DFT results

With Stillinger-Weber (force field), we obtain for wurtzite GaN (P63mc) (-0.5% biaxial strain in the (0001) plane) a volume per atom of 11.4 Å³ per atom. Experiment gives unstrained GaN (P63mc) a volume of 11.52 Å³/atom (diffraction).

Calculations on BaCrO7Si2 (#63) with PBE+U yield a volume per atom of 13.6 Å³ per atom.

Calculations on aluminum niobate (#115) (external pressure of 10 GPa) with PBE yield a volume per atom of 9.6 Å³ per atom.

With PET-OMAD-S (machine-learned potential), we obtain for B2 RuSc (#221) a volume per atom of 15.8 Å³ per atom. Experimentally, it has a volume of 16.43 Å³/atom (diffraction).

Calculations on delta-Al3Pd2 (#164) with PW91 yield a volume per atom of 16.5 Å³ per atom.

Calculations on SSb2Te2 (#160) (external pressure of 1.5 GPa) with PET-OMat-S+D3(BJ) (machine-learned potential) yield a volume per atom of 27.9 Å³ per atom.

With PBE, we obtain for CdGeSeTe (#160) a volume per atom of 25.9 Å³ per atom.

Calculations on gallium arsenide (#194) (external pressure of 4 GPa) with PBEsol yield a volume per atom of 18.1 Å³ per atom. Experimentally, GaAs (F-43m) at ambient pressure has a volume of 22.59 Å³/atom (diffraction).

Calculations on ordered Sn0.75Si0.25O2 (#47) ((010) plane strained biaxially by -2%) with PBE yield a volume per atom of 11.1 Å³ per atom.

With PBE, we obtain for Al3AsGa2P4 (#160) a volume per atom of 21.4 Å³ per atom.

Calculations on cadmium sulfide (#186) (uniaxial strain ε = -1.5% along [0001]) with PBEsol yield a volume per atom of 24.5 Å³ per atom. As measured, unstrained CdS (F-43m) has a volume of 24.81 Å³/atom (diffraction).

Calculations on PtNiSi (F-43m) with r2SCAN yield a volume per atom of 14.4 Å³ per atom.

With RPBE, we obtain for O6Si2Zr (#5) a volume per atom of 16.4 Å³ per atom.

Calculations on InSc3O6 (Cm) with SevenNet-0 (machine-learned potential) yield a volume per atom of 12.7 Å³ per atom.

With r2SCAN, we obtain for SrCa (Pm-3m) a volume per atom of 49.8 Å³ per atom.

With PET-OMat-S (machine-learned potential), we obtain for AuPd3Sn2 (#164) (uniaxial strain ε = +1% along [1-100]) a volume per atom of 17.9 Å³ per atom.

Calculations on hexagonal close-packed rhodium (external pressure of 6 GPa) with PBEsol yield a volume per atom of 13.3 Å³ per atom. When Rh (Fm-3m) at ambient pressure is measured, the volume is 13.75 Å³/atom (diffraction).

Calculations on AgAlSSe (#160) with PET-OMAD-S+D3(BJ) (machine-learned potential) yield a volume per atom of 22.2 Å³ per atom.

With PET-MAD-S 1.6 (machine-learned potential), we obtain for AgCuGa2Se4 (#82) a volume per atom of 23.4 Å³ per atom.

With SevenNet-l3i5+D3(BJ) (machine-learned potential), we obtain for BaCaHf2O6 (#123) a volume per atom of 14.1 Å³ per atom.

With r2SCAN, we obtain for tin nitride (#220) a volume per atom of 14.9 Å³ per atom.

With PET-MAD-S 1.6 (machine-learned potential), we obtain for ordered Sn0.25Si0.25Ge0.5 (#25) a volume per atom of 25.1 Å³ per atom.

Calculations on ZnSiO3 (Ibam) with PBE yield a volume per atom of 14.4 Å³ per atom. In experiments on ZnSiO3 (C2/c), the volume is 11.05 Å³/atom (diffraction).

With LDA, we obtain for calcium stannate (#38) a volume per atom of 12.9 Å³ per atom. In the lab, CaSnO3 (Pm-3m) shows a volume of 10.97 Å³/atom (diffraction).

Calculations on As2Te3Y4 (#215) with PBE yield a volume per atom of 38.2 Å³ per atom.

With LDA, we obtain for yttrium monotelluride (#194) a volume per atom of 27.7 Å³ per atom. As measured, YTe (Fm-3m) has a volume of 28.57 Å³/atom (diffraction).

With LDA, we obtain for BaCaZr2O6 (Pmm2) a volume per atom of 14.1 Å³ per atom.

Calculations on AuNiSn8 (#21) with PBEsol yield a volume per atom of 23.9 Å³ per atom.

Calculations on RuNiSi2 (P21) with PBEsol yield a volume per atom of 12.0 Å³ per atom.

Calculations on H4Pb2CuO4Cl2 (P4mm) (+2% biaxial strain in the (001) plane) with CHGNet 0.3.0 (machine-learned potential) yield a volume per atom of 15.6 Å³ per atom. Measurements on unstrained H4Pb2CuO4Cl2 (P4mm) find a volume of 14.63 Å³/atom (diffraction).

Calculations on rock-salt MgSe (Fm-3m) with PBE yield a volume per atom of 20.8 Å³ per atom.

Calculations on As2Cd2Sr (#164) with SevenNet-l3i5 (machine-learned potential) yield a volume per atom of 26.6 Å³ per atom.